DFT results

formula & space group & system & functional & remark & result & experiment \\
\hline
CaPbSn2O6 & Amm2 & - & DD-r²SCANH & - & calculated largest energy gap near the Fermi level 4.197 eV; calculated energy gap between occupied and unoccupied states 4.197 eV & - \\
MgBi₄O₈ (magnesium bismuth oxide) & P1, triclinic & - & r²SCAN0 & doubtful & calculated largest energy gap near the Fermi level 3.078 eV & - \\
Ruddlesden-Popper Ba2ZrO4 & I4/mmm & - & GW (G0W0@r²SCAN) & - & calculated largest energy gap near the Fermi level 4.644 eV; calculated energy gap between occupied and unoccupied states 4.644 eV & - \\
LiBa₄Ta₃O₁₂ (lithium barium tantalum oxide) & Im3̄m, cubic & neutral point defect V_Ta, supercell of 40 atoms & HSE06 hybrid DFT & doubtful & calculated largest energy gap near the Fermi level 1.690 eV & - \\
Al₃As₂CuSe₂ & P4̄m2, tetragonal & point defect Sb_As, site fraction 1/8 & M06-HF & - & calculated largest energy gap near the Fermi level 6.387 eV; calculated energy gap between occupied and unoccupied states 6.387 eV & - \\
Al₃AsP₂ & P3m1, trigonal & point defect Ge_As, site fraction 1/4 & DFT (PBEsol) & doubtful: the moment doesn't fit the electron count, so bands are partly filled on this k-mesh & calculated largest energy gap near the Fermi level 0.543 eV; calculated energy gap between occupied and unoccupied states 0.000 eV & - \\
In₂Li₂S₆Si & Cc, monoclinic & neutral point defect In_Li (site 2 of 2), supercell of 44 atoms & HSE06 hybrid DFT & - & calculated largest energy gap near the Fermi level 1.643 eV; calculated energy gap between occupied and unoccupied states 1.643 eV & undoped In2Li2S6Si (Cc): band gap = 3.61 eV (powder) \\
GeHfO₄ & P4/nbm, tetragonal & neutral point defect V_Ge, supercell of 48 atoms & DFT (PBEsol) & - & calculated largest energy gap near the Fermi level 3.067 eV; calculated energy gap between occupied and unoccupied states 0.000 eV & - \\
Li4SrBi2 & R-3m & neutral Li vacancy (6-fold site), 49-atom cell & r²SCAN+rVV10 & - & calculated largest energy gap near the Fermi level 0.871 eV; calculated energy gap between occupied and unoccupied states 0.000 eV & - \\
RbBeF3 & P212121 & neutral F vacancy (site 3 of 3), 40-atom cell & HSE06 hybrid DFT & - & calculated largest energy gap near the Fermi level 6.427 eV; calculated energy gap between occupied and unoccupied states 1.526 eV; total magnetic moment per cell 1 μB; largest atomic spin magnetic moment 0.057 μB & - \\
LiH₃N₃C₃O₃Cl & R3m, rhombohedral & point defect S_Cl, site fraction 1/4 & HSE06 hybrid DFT & - & calculated largest energy gap near the Fermi level 2.715 eV; calculated energy gap between occupied and unoccupied states 2.015 eV; total magnetic moment per cell 1 μB; largest atomic spin magnetic moment 0.516 μB & - \\
Cl₂NbSe₂ & P1̄, triclinic & point defect Ti_Nb, site fraction 1/6 & HSE06+D3(BJ) & - & calculated largest energy gap near the Fermi level 1.477 eV; calculated energy gap between occupied and unoccupied states 1.477 eV; total magnetic moment per cell 1 μB; largest atomic spin magnetic moment 0.509 μB & - \\